{"compound": "wurtzite MgO", "space_group": "P63mc", "system": "+0.8% uniaxial strain along [0001]", "measured": "unstrained MgO (Fm-3m): volume = 9.33 Å³/atom (298 K, diffraction)", "method": "PBEsol", "mean atomic volume [Å^3/atom]": 12}
{"compound": "CuAl", "space_group": "P3m1, No. 156", "measured": "CuAl (C2/m): volume = 14.03 Å³/atom (diffraction)", "method": "PBEsol", "mean atomic volume [Å^3/atom]": 14}
{"compound": "Pr₂O₃", "space_group": "P3̄m1, No. 164", "system": "+1% uniaxial strain parallel to [0001]", "measured": "unstrained Pr2O3 (P321): volume = 15.40 Å³/atom (diffraction)", "method": "SevenNet-0 (machine-learned potential)", "mean atomic volume [Å^3/atom]": 16}
{"compound": "InGaAl₂N₄", "space_group": "Cm, No. 8", "method": "PET-MAD-S 1.6 (machine-learned potential)", "mean atomic volume [Å^3/atom]": 12}
{"compound": "WCo7", "space_group": "P4/mmm", "method": "SevenNet-l3i5 (machine-learned potential)", "mean atomic volume [Å^3/atom]": 11}
{"compound": "InGa₂AlAs₄", "space_group": "P4̄m2, No. 115", "system": "-2.4% uniaxial strain parallel to [100]", "method": "PW91", "mean atomic volume [Å^3/atom]": 25}
{"compound": "Ba₂TiSnO₆", "space_group": "P4/mmm, No. 123", "system": "4 GPa", "method": "PBEsol", "mean atomic volume [Å^3/atom]": 13}
{"compound": "LiFeH₄", "space_group": "Cmmm, No. 65", "method": "rev-vdW-DF2", "mean atomic volume [Å^3/atom]": 7}
{"compound": "TaWSi₄", "space_group": "Cmmm, No. 65", "system": "-0.75% uniaxial strain parallel to [001]", "method": "r2SCAN", "mean atomic volume [Å^3/atom]": 14}
{"compound": "GeSi3O8", "space_group": "C2", "system": "-0.5% uniaxial strain along [010]", "method": "RPBE", "mean atomic volume [Å^3/atom]": 16}
{"compound": "In₂CO", "space_group": "P6̄m2, No. 187", "method": "PBE", "mean atomic volume [Å^3/atom]": 16}
{"compound": "Mg₂CuGe", "space_group": "F4̄3m, No. 216", "method": "rSCAN", "mean atomic volume [Å^3/atom]": 17}